Calculated properties

When Sn2CuIn (P4/mmm) is calculated with PET-OMat-S (machine-learned potential), the volume is 23.4 Å³ per atom.
When Hg4Mg3Se2Te5 (#160) is calculated with r2SCAN, the volume is 32.8 Å³ per atom.
When magnesium lead sulfide (Mg2Pb3S5) (#166) (ε_[1-100] = +2%, uniaxial) is calculated with PBEsol, the volume is 22.5 Å³ per atom.
We ran PET-OMat-S (machine-learned potential) on tantalum tungsten molybdenum carbide (Ta2WMoC2) (#6) and found that its volume is 13.3 Å³ per atom.
We ran LDA on Ga4AlNAs4 (#160) and found that its volume is 19.9 Å³ per atom.
When silver aluminum sulfide (AgAlS2) (#156) ((0001) in-plane biaxial strain of +3%) is calculated with r2SCAN, the volume is 19.2 Å³ per atom. When unstrained AgAlS2 (P3m1) is measured, the volume is 18.14 Å³/atom (diffraction).
We ran PBEsol+D3 on zinc-blende CdSe and found that its volume is 27.9 Å³ per atom. As measured, CdSe (P63mc) has a volume of 28.05 Å³/atom (diffraction).
When scandium zinc gallium selenide (ScZn3GaSe6) (#160) is calculated with MACE-MPA-0 (machine-learned potential), the volume is 25.2 Å³ per atom.
When niobium selenide (NbSe2) (#194) is calculated with r2SCAN+SOC, the volume is 25.6 Å³ per atom. As measured, it has a volume of 21.44 Å³/atom (diffraction).
We ran LDA on Pb7S2SeTe4 (R3m) and found that its volume is 29.0 Å³ per atom.
When WPt3 (P4/mmm) is calculated with PBEsol, the volume is 15.1 Å³ per atom.
When Te (#221) (at p = 4.5 GPa) is calculated with PET-OMAD-S (machine-learned potential), the volume is 28.9 Å³ per atom. When Te (P3121) at ambient pressure is measured, the volume is 33.94 Å³/atom (diffraction).
We ran HSE03 on delafossite CuAlO2 (#166) and found that its volume is 10.0 Å³ per atom. Experiment gives CuAlO2 (R-3m) a volume of 10.04 Å³/atom (diffraction).
We ran optB88-vdW on VRuRhPt (Pmmm) and found that its volume is 14.2 Å³ per atom.
When rhenium boride (ReB2) (#166) ((10-10) in-plane biaxial strain of +0.8%) is calculated with r2SCAN, the volume is 9.0 Å³ per atom. As measured, unstrained ReB2 (P63/mmc) has a volume of 9.08 Å³/atom (diffraction).
When ZrVW intermetallic (#74) is calculated with PET-OMAD-S (machine-learned potential), the volume is 17.0 Å³ per atom.
When Na4Au2PAs (#38) is calculated with PBEsol+D3(BJ)-ATM+SOC, the volume is 20.3 Å³ per atom.
We ran LDA on TaV2MoP4 (Pmm2) and found that its volume is 13.7 Å³ per atom.
We ran LAK on Tl2SCl6 (#225) and found that its volume is 26.7 Å³ per atom.
We ran PET-MAD-S 1.6 (machine-learned potential) on BaCa2PBi (P4mm) and found that its volume is 38.7 Å³ per atom.
When MgTiCu4In2 (P4/mmm) is calculated with PET-OMat-S (machine-learned potential), the volume is 15.6 Å³ per atom.
When tantalum aluminum carbide (TaAlC2) (#123) is calculated with SevenNet-0 (machine-learned potential), the volume is 10.7 Å³ per atom.
When Ag2ZnSiS2Te2 (#42) is calculated with HSE06, the volume is 25.5 Å³ per atom.
We ran r2SCAN on vanadium cobalt silicide (VCoSi) (#186) and found that its volume is 12.1 Å³ per atom. Experiment gives VCoSi (Pnma) a volume of 12.23 Å³/atom (293 K, diffraction).